DFT results

When Si0.5Ge0.5 (diamond-type random alloy, Fd-3m) is measured, the highest zone-centre phonon is 490 cm⁻¹ (film, 300 K, Raman scattering). SiGe (Cm) (+1.6% biaxial strain in the (010) plane, other dimensions held) was studied in GFN1-xTB (tight binding) (remark: without LO-TO splitting), where its highest zone-center phonon frequency equals 406 cm-1.

Within DFT-PBE, ordered SnS₀.₅Se₀.₅ (#166) (-1.5% biaxial strain in the (11-20) plane, other dimensions held) (remark: without LO-TO splitting) is found to have a highest zone-center phonon frequency of 189 cm-1.

AlBP2 (P-4m2) was studied in DFT (r2SCAN) (remark: without LO-TO splitting), where its highest zone-center phonon frequency equals 673 cm-1.

A nanosheet of InTe (on the lattice of InSe) was studied in PET-OMat-S (machine-learned potential) (remark: without LO-TO splitting), where its highest zone-center phonon frequency equals 214 cm-1.

Within MACE-MPA-0 (machine-learned potential), MgCdCuO₃ (#156) (remark: without LO-TO splitting) is found to have a highest zone-center phonon frequency of 539 cm-1.

Within PBE+D3(BJ)-ATM, GaPO₄ (#82) (remark: without LO-TO splitting) is found to have a highest zone-center phonon frequency of 1015 cm-1.

Within SevenNet-l3i5 (machine-learned potential), MgCuO₂ (#8) (remark: without LO-TO splitting) is found to have a highest zone-center phonon frequency of 536 cm-1.

ordered ZnSe₀.₅Te₀.₅ (#6) was studied in Stillinger-Weber (force field) (remark: without LO-TO splitting), where its highest zone-center phonon frequency equals 319 cm-1.

ZnSnO₃ (#155) (at 7.5 GPa) was studied in DFT-PBEsol (remark: without LO-TO splitting), where its highest zone-center phonon frequency equals 677 cm-1.

GaB2As3 (Imm2) was studied in DFT (r2SCAN) (remark: without LO-TO splitting), where its highest zone-center phonon frequency equals 646 cm-1.

KTl₂Bi (#225) was studied in SevenNet-0 (machine-learned potential) (remark: without LO-TO splitting), where its highest zone-center phonon frequency equals 97 cm-1.

Within DFT-PBEsol, a sheet of InSbSeTe2 (remark: without LO-TO splitting) is found to have a highest zone-center phonon frequency of 184 cm-1.

InGaPSb (P3m1) (-1% biaxial strain in the (0001) plane) was studied in DFT-PBE (remark: without LO-TO splitting), where its highest zone-center phonon frequency equals 296 cm-1.

Within MACE-MPA-0 (machine-learned potential), ordered Ga₀.₅Al₀.₅Sb (#8) (remark: without LO-TO splitting) is found to have a highest zone-center phonon frequency of 285 cm-1.

HfN (#194) was studied in DFT (r2SCAN) (remark: without LO-TO splitting), where its highest zone-center phonon frequency equals 656 cm-1.

Within optB88-vdW, LiAlS₂ (#166) (remark: without LO-TO splitting) is found to have a highest zone-center phonon frequency of 474 cm-1.

Within DFT-PBEsol, Hg2BeSTe2 (Imm2) (remark: without LO-TO splitting) is found to have a highest zone-center phonon frequency of 432 cm-1.

WTiO4 (I-4m2) (+2% biaxial strain in the (001) plane, other dimensions held) was studied in DFT-PBE (remark: without LO-TO splitting), where its highest zone-center phonon frequency equals 542 cm-1.

ordered Hf₀.₂₅Zr₀.₂₅Ti₀.₅O₂ (#35) (+1% uniaxial strain along [100]) was studied in DFT (r2SCAN) (remark: without LO-TO splitting), where its highest zone-center phonon frequency equals 793 cm-1.

ordered Mg₀.₇₅Zn₀.₂₅O (#65) (-3% biaxial strain in the (001) plane) was studied in DFT-PBEsol (remark: without LO-TO splitting), where its highest zone-center phonon frequency equals 591 cm-1.

Within DFT (LDA), GeSSe (#156) (remark: without LO-TO splitting) is found to have a highest zone-center phonon frequency of 349 cm-1.

BaNiSTe (Pmm2) was studied in PET-OMat-S (machine-learned potential) (remark: without LO-TO splitting), where its highest zone-center phonon frequency equals 296 cm-1.

In the lab, CuO (monoclinic tenorite, C2/c) shows a highest zone-centre phonon of 633.5 cm⁻¹ (powder, in situ Raman). CuO (#131) was studied in DFT (r2SCAN) (remark: without LO-TO splitting), where its highest zone-center phonon frequency equals 537 cm-1.

CdZnSeTe (Pmm2) (-2.4% biaxial strain in the (100) plane) was studied in DFT-PBEsol (remark: without LO-TO splitting), where its highest zone-center phonon frequency equals 199 cm-1.

Within DFT (LDA), In3P2As (P3m1) (+1.5% biaxial strain in the (0001) plane) (remark: without LO-TO splitting) is found to have a highest zone-center phonon frequency of 323 cm-1.

Within SevenNet-l3i5+D3(BJ) (machine-learned potential), Ge5SnN8 (I-4) (remark: without LO-TO splitting) is found to have a highest zone-center phonon frequency of 834 cm-1.

A nanosheet of Hf₃S₅Te (+3% biaxial strain in its plane) was studied in PET-OMat-S+D3(BJ) (machine-learned potential) (remark: without LO-TO splitting), where its highest zone-center phonon frequency equals 303 cm-1.

Ni2ReSn (Fm-3m) was studied in DFT-PBEsol (remark: without LO-TO splitting), where its highest zone-center phonon frequency equals 194 cm-1.

Within DFT-PBEsol, ScInGa2O6 (R3) (remark: without LO-TO splitting) is found to have a highest zone-center phonon frequency of 634 cm-1.

Within PET-OMat-S (machine-learned potential), FePtPdNi (#160) (remark: without LO-TO splitting) is found to have a highest zone-center phonon frequency of 275 cm-1.

Within rVV10, ordered W₀.₅Mo₀.₅STe (#187) (-1.6% biaxial strain in the (0001) plane) (remark: without LO-TO splitting) is found to have a highest zone-center phonon frequency of 417 cm-1.

Within DFT-PBEsol, perovskite LuCrO₃ (at 9 GPa) (remark: not the ground state; without LO-TO splitting) is found to have a highest zone-center phonon frequency of 689 cm-1.